Computed values

Q: What does DFT-PBEsol give for GdPt4In (F-43m) (under biaxial strain of -0.75% in the (001) plane)?
A: The ρ is 16.30 g/cm³, the average nearest-neighbor distance is 2.798 angstrom, the shortest Gd–X distance (X in the first shell) is 3.115 angstrom, the longest Gd–X distance (X = first-shell neighbor) is 3.265 angstrom and the (001) out-of-plane strain is 0.927 %.

Q: What does DFT-PBEsol give for ordered InP0.375As0.625 (Pm) (Pm ordered phase, 46% dissimilar pairs)?
A: The V/N is 27.2 Å³/atom.

Q: What does RPBE give for ordered Sn0.25Si0.25Ge0.5 (P-4m2) (+2% equibiaxial strain in (001), other strain components zero)?
A: The theoretical VBM–CBM gap is 0.00 eV.

Task: estimate the revTPSS result for zinc blende CuCl.
Answer: theoretical direct band gap 0.567 eV
Experiment gives CuCl (F-43m) a band gap of 3.4 eV (zincblende).

Task: estimate the DFT-PBEsol result for InGa5N4As2 (Cm).
Answer: shortest Ga–X distance (X in the first shell) 1.932 angstrom and longest Ga–X distance (X = first-shell neighbor) 2.071 angstrom

Task: estimate the rigid-ion Morse (force field) result for CoO (R3m) (under biaxial strain of -3% in the (0001) plane).
Answer: V/N 11.6 Å³/atom
Experiment gives unstrained CoO (Fm-3m) a volume of 9.65 Å³/atom (diffraction).

Task: estimate the rSCAN result for TiS3 (P21/m).
Answer: theoretical direct band gap 0.534 eV
In experiments on it, the band gap is 1.3 eV.

Q: What does DFT-r2SCAN give for Ba3RuMn2O9 (Cm)?
A: The magnetic moment is 0.13 μB/atom.

Q: What does DFT-PBE give for a 2D sheet of TaSe2?
A: The average nearest-neighbor distance is 2.612 angstrom, the thickness between the outermost atoms is 3.354 angstrom, the length of lattice vector a is 3.470 angstrom and the average distance from the Ta site to its 6 nearest neighbors is 2.612 angstrom.

Q: What does PET-OMat-S (machine-learned potential) give for TiCoCu (Imma)?
A: The V/N is 12.9 Å³/atom.

Task: estimate the GW (G0W0 from PBE) result for ScBiO3 (R3c).
Answer: theoretical direct band gap 4.150 eV

Task: estimate the DFT-PBE result for VReS4 (P-6m2) (under biaxial strain of +1.5% in the (0001) plane).
Answer: mean density of states in a window of roughly ±0.2 eV centred on EF 0.922 states/eV per atom